DFT results

Crystal & Symmetry & Method & Result & observed \\
\hline
ZrHfCN & P3m1 & PET-MAD-S 1.6 (machine-learned potential) & C44 105.7 GPa & - \\
Sn$_{2}$MgBr$_{6}$ & P-31m & PET-MAD-S 1.6+D3(BJ) (machine-learned potential) & C44 19.51 GPa; isotropic Poisson ratio (VRH) 0.336; longitudinal sound velocity v$_{l}$ (polycrystalline) 3.332 km/s; transverse sound velocity v$_{t}$ of the polycrystalline aggregate 1.656 km/s; θ$_{D}$^el 176.1 K & - \\
Pt$_{4}$FeY & P-6m2 & SevenNet-0 (machine-learned potential) & C44 34.46 GPa; max. Γ phonon freq. (computed cell) 217.7 1/cm; isotropic Poisson ratio (VRH) 0.373; longitudinal sound velocity v$_{l}$ (polycrystalline) 3.939 km/s; transverse sound velocity v$_{t}$ of the polycrystalline aggregate 1.773 km/s; θ$_{D}$^el 227.9 K & - \\
Ga2AlN2As & P3m1 & PET-OMat-S (machine-learned potential) & C44 46.06 GPa; isotropic Poisson ratio (VRH) 0.301; empirically predicted hardness H$_{V}$ 7.544 GPa & - \\
Zn5S4Se & R3m & PET-OMat-S (machine-learned potential) & C44 28.48 GPa & - \\
antiferrodistortive TiSrO$_{3}$ & - & DFT-LDA & C44 81.01 GPa; isotropic Poisson ratio (VRH) 0.275; longitudinal sound velocity v$_{l}$ (polycrystalline) 7.984 km/s; transverse sound velocity v$_{t}$ of the polycrystalline aggregate 4.449 km/s; θ$_{D}$^el 653.2 K & Debye temperature = 515 K (single crystal, calorimetric, relaxation calorimetry); TiSrO3 (Pm-3m): Poisson's ratio = 0.23; TiSrO3 (perovskite structure, Pm-3m): transverse speed of sound = 4.78 km/s (polycrystal); TiSrO3 (perovskite, Pm-3m): longitudinal speed of sound = 8.03 km/s (isotropic aggregate value) \\
ordered PbSi$_{1.5}$Ge$_{0.5}$ & P-6m2 & PET-OMat-S (machine-learned potential) & C44 13.09 GPa; max. Γ phonon freq. (computed cell) 410.8 1/cm; excess enthalpy over a mechanical mixture of P-6m2 PbGe$_{2}$ and P-6m2 PbSi$_{2}$ 14.09 meV atom⁻¹ & - \\
ZnCdMg$_{2}$O$_{4}$ & P4/mmm & MACE-MPA-0 (machine-learned potential) & C44 77.57 GPa & - \\
rosiaite-type SrSb$_{2}$O$_{6}$ & - & GGA-PBEsol & C44 40.05 GPa; isotropic Poisson ratio (VRH) 0.290; longitudinal sound velocity v$_{l}$ (polycrystalline) 5.430 km/s; transverse sound velocity v$_{t}$ of the polycrystalline aggregate 2.953 km/s; θ$_{D}$^el 402.1 K & - \\
Cd2Hg2TeSe3 & P3m1 & Stillinger-Weber (force field) & C44 20.19 GPa; max. Γ phonon freq. (computed cell) 242.4 1/cm; excess enthalpy over a mechanical mixture of P3m1 CdHgTe$_{2}$ and P3m1 CdHgSe$_{2}$ 6.460 meV atom⁻¹ & - \\